[PBE] PbSiGe2(11-20) surface (P3m1), 10.4-Å-thick slab: ionization potential (IP) = 4.51 eV
[rev-vdW-DF2] ordered Si2.5Ge0.5C2 (Cm), Ga_Si (site 2 of 5), on 1 of 15 sublattice sites (remark: doubtful: the k-mesh, or the interpolation on it, may be too coarse): average DOS within approximately ±0.4 eV of the Fermi level = 0.049 states/eV per atom
[PBEsol] rock-salt ZrN(001) surface, 13.8-Å-thick slab (remark: doubtful: it includes the strain energy of another functional's geometry): specific surface energy = 1.63 J/m²
[PBEsol] SnAl2O4 (Ama2): electron band mass = 0.89 m_0
[r2SCAN+D3(BJ)] beta-GaSe, free-standing 2D crystal, 1 layer thick: ionization potential (IP) = 6.06 eV; vs experiment: GaSe (P-6m2): ionisation energy = 5.4 eV (ultraviolet photoemission in ultrahigh vacuum)
[SevenNet-l3i5 (machine-learned potential)] hexagonal Lu2O3(0001) surface, 11.4-Å-thick slab: specific surface energy = 0.76 J/m²
[rev-vdW-DF2] ZrTi2N3 (Immm): average DOS within approximately ±0.2 eV of the Fermi level = 0.417 states/eV per atom
[PBEsol] SiGeN2O (P21), F_O, 25% F substitution: calculated maximum gap around the Fermi energy = 1.602 eV, calculated E_gap (HOMO-LUMO) = 0.467 eV
[LAK] rutile WO2 (P42/mnm), N substituting for O, 12.5% N: average DOS within approximately ±0.4 eV of the Fermi level = 0.320 states/eV per atom
[HSE06] SnGe2Se3 (P3m1), (11-20) surface, 8.0 Å film: calculated energy gap = 1.15 eV
[PBEsol] Ga2AlAsSb2 (P21), Zn_Ga (next to 4 Sb), on 1 of 8 sublattice sites: unit cell dimension a = 4.150 Å, length of lattice vector b = 6.955 Å, c = 11.23 Å, average distance from the dopant site to its 4 nearest neighbors = 2.580 Å, relative change in volume per atom = -0.901 %
[PET-OMat-S (machine-learned potential)] FeAs4 (C2/c), (001) surface, 8.9 Å film: specific surface energy = 0.56 J/m²
[rSCAN] zircon-type ScPO4 (I41/amd) (remark: doubtful: it includes the strain energy of another functional's geometry): ΔH_f = -3.14 eV atom⁻¹
[PBEsol] Bi3SbSe3Te3, Ti_Bi (site 1 of 3) in a sheet, on 1 of 6 sublattice sites: unit cell dimension a = 4.187 Å, length of lattice vector b = 7.233 Å, out-of-plane distance between the outermost atoms = 7.341 Å, average distance from the dopant site to its 6 nearest neighbors = 2.728 Å, ΔA_atom/A_atom = -0.610 %
[r2SCAN] RuCuAl4 (R-3m): unit cell dimension a = 4.081 Å, c = 20.29 Å
[PBE] rhombohedral perovskite CsGeCl3(11-20) surface, 3.9-Å-thick slab: specific surface energy = 0.08 J/m²